Calculated properties

When PbSc3O (Pm-3m) is calculated with DFT (r2SCAN), the volume is 17.8 Å³/atom.

When AuIr2Zr (P4/mmm) (-2% uniaxial strain along [001]) is calculated with PET-OMAD-S (machine-learned potential), the volume is 15.7 Å³/atom.

We ran DFT (PBEsol) on Pd3NiGe4 (Pm) and found that its volume is 15.2 Å³/atom.

When MoPtO4 (P-1) is calculated with DFT (r2SCAN), the volume is 10.9 Å³/atom.

When Ga5P4As (R-3m) is calculated with DFT (PBEsol), the volume is 16.9 Å³/atom.

As measured, C16H4Cl4N4 (P-1) at ambient pressure has a volume of 12.89 Å³/atom (296 K, diffraction). When C16H4Cl4N4 (P-1) (at 2 GPa) is calculated with HSE06+D3, the volume is 11.6 Å³/atom.

In experiments on unstrained Cr2CuSe4 (Fd-3m), the volume is 19.72 Å³/atom (293 K, diffraction). When spinel Cr2CuSe4 (-1.5% uniaxial strain along [111]) is calculated with DFT (PBEsol), the volume is 19.0 Å³/atom.

Experimentally, Sc2O3 (Ia-3) has a volume of 11.96 Å³/atom (diffraction). When Sc2O3 (scandia) (Pbcn) is calculated with DFT (r2SCAN), the volume is 11.4 Å³/atom.

When VTi3C3N (R3m) is calculated with PET-MAD-S 1.6 (machine-learned potential), the volume is 9.7 Å³/atom.

When HfSe3 (hafnium triselenide) (P2_1/m) (+0.75% uniaxial strain along [010]) is calculated with rev-vdW-DF2, the volume is 23.5 Å³/atom.

When C6H8Al2O4 (P-1) (at 4.5 GPa) is calculated with PET-OMat-S+D3(BJ) (machine-learned potential), the volume is 8.3 Å³/atom.

When Ga3Zn3Au2 (R32) is calculated with hybrid DFT (HSE06), the volume is 16.3 Å³/atom.

We ran DFT (PBEsol) on SnGeC4 (P-3m1) and found that its volume is 10.6 Å³/atom.

When TiNb4C5 (R-3m) is calculated with hybrid DFT (HSE06), the volume is 10.8 Å³/atom.

As measured, unstrained CdS (F-43m) has a volume of 24.81 Å³/atom (diffraction). When zinc blende cadmium sulphide (+2% uniaxial strain along [110]) is calculated with DFT (r2SCAN), the volume is 25.5 Å³/atom.

We ran PET-OMat-S (machine-learned potential) on SnFe5 (P-3m1) (-4.5% biaxial strain in the (0001) plane) and found that its volume is 12.1 Å³/atom.

When AuBa2P (R3m) is calculated with WC, the volume is 34.1 Å³/atom.

When Ti8C2N3 (C2/m) is calculated with PET-OMat-S (machine-learned potential), the volume is 12.0 Å³/atom.

When Pd3Cu2In2 (C2/m) is calculated with DFT (PBEsol), the volume is 15.2 Å³/atom.

When Ti2PSb (P6_3/mmc) is calculated with DFT (PBEsol), the volume is 17.5 Å³/atom.

When SnHf2O (Fdd2) (at 8 GPa) is calculated with DFT (r2SCAN), the volume is 17.3 Å³/atom.

We ran DFT (r2SCAN) on Cd5Zn2Se2Te5 (R3m) and found that its volume is 31.5 Å³/atom.

When HfTaV2C4 (C2/m) is calculated with DFT (r2SCAN), the volume is 10.4 Å³/atom.

Experiment gives unstrained S (P21/c) a volume of 24.30 Å³/atom (diffraction). We ran PET-OMat-S+D3(BJ) (machine-learned potential) on S (sulfur) (P2_1/c) (-2.4% biaxial strain in the (100) plane) and found that its volume is 22.6 Å³/atom.